DFT results

| crystal | space group | system | functional | remark | calculated band gap Eg [eV] | lab value |
|---|---|---|---|---|---|---|
| Hf-Ti compound Hf2Ti7 | Amm2, #38 | (010) facet, d_slab = 13.6 Å | PBE | - | 0.0 | - |
| SnAu2Ag4In5 | Cm | - | r2SCAN | - | 0.0 | - |
| hcp Ni | P6_3/mmc, #194 | (10-10) facet, d_slab = 12.9 Å | WC | - | 0.0 | bulk Ni (phase not stated): band gap = 0 eV (a metal, no gap) |
| 3R-MoSSe | - | freestanding sheet, 4-layer-thick film | LDA | doubtful: so small a gap may close between the k-points | 0.0 | MoSSe (P3m1): optical gap = 1.78 eV (film, 1 layer, 0 K, photoluminescence of the neutral exciton) |
| BaPbSO5 | Cm, #8 | - | PW91 | - | 3.2 | - |
| Zr2S2TeSe | - | freestanding sheet | HSE03 | - | 0.6 | - |
| indium gallium nitride (InGa2N3) | Imm2, #44 | (010) facet, d_slab = 20.0 Å | HSE06@PBE | - | 1.6 | - |
| wurtzite AlP | - | - | HSE06 | - | 2.7 | AlP (F-43m): band gap = 2.52 eV |
| GeSi2 | Imm2, #44 | (100) facet, H-terminated 7.8 Å slab | PBEsol | - | 1.1 | - |
| ruthenium oxide (RuO2) | - | (100)-cut slab, around 11 angstroms thick, outermost oxygen swapped out for sulfur | PBE | - | 0.0 | - |
| alpha-Ge | - | - | PBE0 | - | 0.9 | - |
| ordered K0.5Rb0.5H | P4/mmm, #123 | - | GW (G₀W₀@PBE) | - | 5.1 | - |